DFT results

## δ-GaSe (P63mc), +1.5% biaxial strain in the (0001) plane
PBE+D3(BJ) results
hole conductivity effective mass (directional harmonic mean): 0.151 mₑ
strain-induced change in total energy: 3.380 meV atom⁻¹
mean in-plane normal stress in the tension-positive convention: 1.567 GPa
lab value: GaSe (P63mc): hole mass 1.17 m_e (film, 3 layers, in the basal plane, room-temperature ARPES)

## HfTi3O8 (Cmmm), -3% biaxial strain in the (100) plane
PBE+U results
hole conductivity effective mass (directional harmonic mean): 2.277 mₑ

## TiBi₂MgO₆ (R3), -0.8% biaxial strain parallel to (0001)
LDA results
remark: doubtful
hole conductivity effective mass (directional harmonic mean): 2.206 mₑ

## Ge2SeTe, sheet, -2% uniaxial strain in its plane, at right angles to a shortest lattice vector
GLLB-SC results
hole conductivity effective mass (directional harmonic mean): 0.152 mₑ

## ZnZrI6 (R3), +3% shear strain between [11-20] and [1-100]
LDA results
hole conductivity effective mass (directional harmonic mean): 0.544 mₑ
strain-induced change in total energy: 1.129 meV atom⁻¹
τ_shear: 0.355 GPa

## Cs₂ClBr (C2/m), -0.8% biaxial strain parallel to (001)
PBE results
remark: doubtful
hole conductivity effective mass (directional harmonic mean): 2.496 mₑ

## Cd₃ZnTe₄ (P4̄3m)
mBJ results
hole conductivity effective mass (directional harmonic mean): 0.314 mₑ

## orthorhombic zinc germanium nitride, +3% biaxial strain parallel to (001)
LDA results
hole conductivity effective mass (directional harmonic mean): 0.404 mₑ
strain-induced change in total energy: 24.55 meV atom⁻¹
mean in-plane normal stress in the tension-positive convention: 11.15 GPa

## Ga₆NP₅ (C222)
PBE results
hole conductivity effective mass (directional harmonic mean): 0.196 mₑ

## cubic perovskite RbZnF3 (Pm-3m), +1% biaxial strain in the (111) plane
PW91 results
remark: doubtful
hole conductivity effective mass (directional harmonic mean): 1.150 mₑ

## defect chalcopyrite CdGa2Se4 (I-4), +4.5% biaxial strain in the (001) plane
r2SCAN results
hole conductivity effective mass (directional harmonic mean): 0.567 mₑ
strain-induced change in total energy: 12.44 meV atom⁻¹
mean in-plane normal stress in the tension-positive convention: 1.625 GPa

## SiGeP₂O (P2₁)
PBEsol results
hole conductivity effective mass (directional harmonic mean): 0.630 mₑ

## cubic K2SiF6 (Fm-3m), -1.6% uniaxial strain along [001]
r2SCAN+D3(BJ) results
remark: doubtful
hole conductivity effective mass (directional harmonic mean): 6.256 mₑ

## SnSrS₂ (P2₁/c)
PBEsol results
hole conductivity effective mass (directional harmonic mean): 0.220 mₑ
modulus of rigidity (Hill average): 19.19 GPa
modulus of elasticity (Hill average): 48.95 GPa
maximum zone-centre vibrational frequency of the computational cell: 263.4 cm-1
Poisson's ratio from the Hill-averaged bulk and shear moduli: 0.275
longitudinal wave velocity of the polycrystalline aggregate: 3.745 km s⁻¹

## TiHfZr₂O₈ (P1), +0.5% biaxial strain parallel to (100)
LDA results
hole conductivity effective mass (directional harmonic mean): 2.752 mₑ
strain-induced change in total energy: 0.585 meV atom⁻¹
mean in-plane normal stress in the tension-positive convention: 1.994 GPa

## MoWS₂Se₂ (P3m1), -1.2% biaxial strain parallel to (0001)
GLLB-SC results
remark: doubtful: the gap is so narrow that the bands may be inverted
hole conductivity effective mass (directional harmonic mean): 0.783 mₑ

## cadmium selenate (Cmcm), uniaxial strain ε = +2.25% along [100]
PBE+D3 results
hole conductivity effective mass (directional harmonic mean): 1.753 mₑ

## brownmillerite barium indate, uniaxial strain ε = +1% along [100]
PBEsol results
remark: doubtful
hole conductivity effective mass (directional harmonic mean): 0.704 mₑ

## Hf₂PbBaO₆ (P4/mmm), P = 10 GPa
rSCAN results
remark: doubtful
hole conductivity effective mass (directional harmonic mean): 1.490 mₑ

## titanium orthosilicate (F222)
PBE results
remark: doubtful
hole conductivity effective mass (directional harmonic mean): 2.286 mₑ

## BaSnZr2O6 (Pmm2), +1% biaxial strain in the (001) plane, other dimensions held
r2SCAN results
remark: doubtful
hole conductivity effective mass (directional harmonic mean): 2.172 mₑ

## TaBiPb₂O₆ (Amm2), -2.25% biaxial strain parallel to (001)
PBEsol results
remark: doubtful
hole conductivity effective mass (directional harmonic mean): 0.847 mₑ

## Sc₄ZnCdO₈ (F4̄3m)
optB88-vdW results
remark: doubtful
hole conductivity effective mass (directional harmonic mean): 0.958 mₑ

## Sn₄S₂SeTe (Pm)
revTPSS results
hole conductivity effective mass (directional harmonic mean): 0.657 mₑ

## LiNaS₂ (P3m1), +0.75% biaxial strain parallel to (0001)
PBEsol results
hole conductivity effective mass (directional harmonic mean): 1.442 mₑ
strain-induced change in total energy: 0.353 meV atom⁻¹
mean in-plane normal stress in the tension-positive convention: 0.631 GPa

## TiPbBa₂O₆ (Pmm2), [100] axis strained by -3.6%, remaining dimensions unchanged
r2SCAN results
remark: doubtful
hole conductivity effective mass (directional harmonic mean): 0.643 mₑ

## Ba4Hf2ZrTiO12 (I4mm)
revPBE results
remark: doubtful
hole conductivity effective mass (directional harmonic mean): 1.273 mₑ

## MgCr2O4 (Fd-3m), -1.6% uniaxial strain along [111]
PBEsol results
remark: not the ground state
hole conductivity effective mass (directional harmonic mean): 3.146 mₑ
maximum local spin moment: 2.835 Bohr magnetons
strain-induced change in total energy: 2.153 meV atom⁻¹
uniaxial stress σ (positive in tension): -3.935 GPa
lab value: unstrained MgCr2O4 (Fd-3m): ordered moment 2.63 μB (for Cr, 4.2 K)

## Al3As2Sb (P3m1)
PBEsol results
hole conductivity effective mass (directional harmonic mean): 0.225 mₑ
modulus of rigidity (Hill average): 34.81 GPa
modulus of elasticity (Hill average): 88.44 GPa
C11: 116.4 GPa
C12: 40.15 GPa

## KInS2 (R-3m), +1.5% biaxial strain in the (0001) plane, other dimensions held
PBEsol results
hole conductivity effective mass (directional harmonic mean): 0.681 mₑ
strain-induced change in total energy: 3.812 meV atom⁻¹
mean in-plane normal stress in the tension-positive convention: 1.746 GPa

## Al₂InScO₆ (P3̄m1)
PBEsol results
hole conductivity effective mass (directional harmonic mean): 1.553 mₑ

## thallium gallium sulfide (P6̄m2)
PBE+D3(BJ) results
hole conductivity effective mass (directional harmonic mean): 0.148 mₑ